Computed values

[r2SCAN+rVV10] hexagonal La5Si3Br in P6_3/mcm: shear modulus = 33 GPa, Young's modulus = 83 GPa
[r2SCAN] tetragonal Ca2Mg2Hf3ZrO12 in P4_1: shear modulus = 104 GPa, Young's modulus = 263 GPa
[PBEsol] triclinic YBiHf2O8 in P-1: shear modulus = 56 GPa, Young's modulus = 145 GPa
[r2SCAN] orthorhombic Ti9Re7Ni2 in Cmmm: shear modulus = 88 GPa, Young's modulus = 233 GPa
[r2SCAN] Sc3InO in P63/mmc: shear modulus = 61 GPa, Young's modulus = 148 GPa
[r2SCAN] tetragonal LiZnBe5BO8 in P-42m: shear modulus = 127 GPa, Young's modulus = 315 GPa
[r2SCAN] rhombohedral Ta3WC3 in R3m: shear modulus = 183 GPa, Young's modulus = 461 GPa
[r2SCAN+rVV10] Mg4HgAl2Te4Se4 in I-4m2: shear modulus = 15 GPa, Young's modulus = 40 GPa
[r2SCAN] tetragonal Zn4SiP4 in P-4m2: shear modulus = 48 GPa, Young's modulus = 121 GPa
[r2SCAN] tetragonal ZnSbP in P4_12_12: shear modulus = 33 GPa, Young's modulus = 83 GPa
[r2SCAN] tetragonal Y3Pa4C10 in I4/mmm: shear modulus = 73 GPa, Young's modulus = 190 GPa
[r2SCAN+rVV10] tetragonal Zr6CuSn2 in I4/mcm: shear modulus = 50 GPa, Young's modulus = 132 GPa
[r2SCAN] triclinic InGa3O6 in P-1: shear modulus = 70 GPa, Young's modulus = 184 GPa
[r2SCAN] L12 FeNi3 in Pm-3m: shear modulus = 106 GPa, Young's modulus = 272 GPa
[r2SCAN] 2H-BaNiO3 in P63/mmc: shear modulus = 29.4 GPa, Young's modulus = 80.3 GPa
[r2SCAN] Ru2VGe in Fm-3m: shear modulus = 120 GPa, Young's modulus = 311 GPa
[r2SCAN] tetragonal V2WCo in P4/mmm: shear modulus = 72 GPa, Young's modulus = 195 GPa
[r2SCAN] tetragonal PbMg2O4 in P4_122: shear modulus = 63 GPa, Young's modulus = 163 GPa
[r2SCAN] trigonal WO3 in P31m: shear modulus = 57 GPa, Young's modulus = 149 GPa
[r2SCAN] WC-type NbN: shear modulus = 226 GPa, Young's modulus = 553 GPa; vs measured: NbN (hexagonal epsilon, P63/mmc): shear modulus = 201 GPa (ceramic, 300 K, ultrasonic measurements); NbN (hexagonal): Young's modulus = 480 GPa
[r2SCAN] Li3Ga2BTe2S4 in I-42d: shear modulus = 24 GPa, Young's modulus = 60 GPa
[r2SCAN] cubic Ba2HfTiO6 in Fm-3m: shear modulus = 112 GPa, Young's modulus = 277 GPa
[r2SCAN] Cu2Mg3S4 in R-3m: shear modulus = 49 GPa, Young's modulus = 123 GPa
[r2SCAN] tetragonal Th4SnO6 in I4/mmm: shear modulus = 65 GPa, Young's modulus = 171 GPa